Computed values

1. tetragonal Al2 N4 Sc1 Y1 (I-4m2): PET-MAD-S 1.6 (machine-learned potential) lowest zone-center optical phonon frequency (negative if imaginary) -255.9 cm-1
2. tetragonal Au2 Cu1 Ga1 (P4/mmm): PET-OMat-S (machine-learned potential) lowest zone-center optical phonon frequency (negative if imaginary) 19.77 cm-1
3. orthorhombic C6H9FO4 (P212121), at 4 gigapascals: PET-MAD-S 1.6+D3(BJ) (machine-learned potential) lowest zone-center optical phonon frequency (negative if imaginary) 58.70 cm-1
4. hexagonal Ag2 La3 Ni1 Sn3 (P-62m): MACE-MPA-0 (machine-learned potential) lowest zone-center optical phonon frequency (negative if imaginary) 62.45 cm-1
5. tetragonal Ru4 Ta3 Ti1 (I4/mmm): PET-OMat-S (machine-learned potential) lowest zone-center optical phonon frequency (negative if imaginary) 88.49 cm-1
6. La4SnSiGe4 (P4/m): PET-OMat-S (machine-learned potential) lowest zone-center optical phonon frequency (negative if imaginary) -61.75 cm-1
7. cubic Co4 Fe1 Hf1 (F-43m): PET-OMat-S (machine-learned potential) lowest zone-center optical phonon frequency (negative if imaginary) 107.4 cm-1
8. PbHg2SeTe2 (Cm): PET-OMAD-S (machine-learned potential) lowest zone-center optical phonon frequency (negative if imaginary) 14.70 cm-1
9. vacancy-ordered double perovskite rubidium hexachloroplatinate, +1% isotropic strain within the (001) plane: r2SCAN lowest zone-center optical phonon frequency (negative if imaginary) 45.72 cm-1, average high-frequency dielectric constant 3.075, directionally averaged long-wavelength refractive index 1.754, refractive index difference ne − no 0.001 [experiment: unstrained Rb2PtCl6 (Fm-3m): refractive index = 1.817 (powder, at 589 nm, grain immersion in white light)]
10. BaAuCu2 (R-3m): PBEsol lowest zone-center optical phonon frequency (negative if imaginary) 41.20 cm-1
11. orthorhombic Ag2 Mg1 S4 Si1 (Pmn21): PET-OMAD-S (machine-learned potential) lowest zone-center optical phonon frequency (negative if imaginary) 34.27 cm-1
12. tetragonal Au2 Cd1 Si1 Te4 (I-42m): PBEsol lowest zone-center optical phonon frequency (negative if imaginary) 18.37 cm-1
13. tetragonal Co1 Ge1 V1 (I4mm): r2SCAN lowest zone-center optical phonon frequency (negative if imaginary) 176.6 cm-1
14. orthorhombic Ga4 Mn3 (Immm): MACE-MPA-0 (machine-learned potential) lowest zone-center optical phonon frequency (negative if imaginary) 41.67 cm-1
15. rhombohedral Mg4 Pd3 Zn1 (R-3m): PET-MAD-S 1.6 (machine-learned potential) lowest zone-center optical phonon frequency (negative if imaginary) 76.81 cm-1
16. hexagonal Ga2 La1 (P6/mmm), +2% strain applied along the [1-100] axis: SG4 lowest zone-center optical phonon frequency (negative if imaginary) 65.64 cm-1
17. orthorhombic Ag1 Au3 Nb6 (Amm2): PBEsol lowest zone-center optical phonon frequency (negative if imaginary) 50.46 cm-1
18. tetragonal Bi1 Cu2 Sb1 Sr2 (P-4m2): HSE06 lowest zone-center optical phonon frequency (negative if imaginary) 20.43 cm-1
19. trigonal Al3 As2 B3 N4 (P3m1): PET-OMAD-S (machine-learned potential) lowest zone-center optical phonon frequency (negative if imaginary) -57.14 cm-1
20. Mn2Co4AlSi (R-3m): PBEsol lowest zone-center optical phonon frequency (negative if imaginary) 158.6 cm-1
21. C5H10N10S2 (P-1): r2SCAN+D3(BJ) lowest zone-center optical phonon frequency (negative if imaginary) 28.53 cm-1
22. monoclinic B2 Fe5 (C2/c): PBEsol lowest zone-center optical phonon frequency (negative if imaginary) 125.7 cm-1
23. cubic Be1 Hg3 S4 (P-43m): PBEsol lowest zone-center optical phonon frequency (negative if imaginary) 25.77 cm-1, refractive index difference ne − no 0.000
24. TaW7 (Immm): EAM (force field) lowest zone-center optical phonon frequency (negative if imaginary) 88.18 cm-1
25. rhombohedral BiNiO3 (bismuth nickelate) (R-3c): SevenNet-0 (machine-learned potential) lowest zone-center optical phonon frequency (negative if imaginary) -115.5 cm-1
26. orthorhombic Al1 As3 Ga4 Sb2 (Imm2): SevenNet-0+D3(BJ) (machine-learned potential) lowest zone-center optical phonon frequency (negative if imaginary) 42.23 cm-1
27. tetragonal Bi2 Cd1 Rb2 Sr1 (P-4m2): PET-OMAD-S (machine-learned potential) lowest zone-center optical phonon frequency (negative if imaginary) 42.89 cm-1
28. orthorhombic Co1 F2 Mn1 O2 (Cmmm): rVV10 (remark: not the ground state) lowest zone-center optical phonon frequency (negative if imaginary) -50.53 cm-1
29. hexagonal As1 La2 Te1 (P63/mmc): MACE-MPA-0 (machine-learned potential) lowest zone-center optical phonon frequency (negative if imaginary) 47.87 cm-1
30. Sr2AuCuP2 (P-6m2): HISS lowest zone-center optical phonon frequency (negative if imaginary) 76.22 cm-1
31. Li2AgCl (Cmcm): PBEsol lowest zone-center optical phonon frequency (negative if imaginary) -26.67 cm-1
32. trigonal Mg4 S1 Te3 (P3m1): PBEsol lowest zone-center optical phonon frequency (negative if imaginary) 28.36 cm-1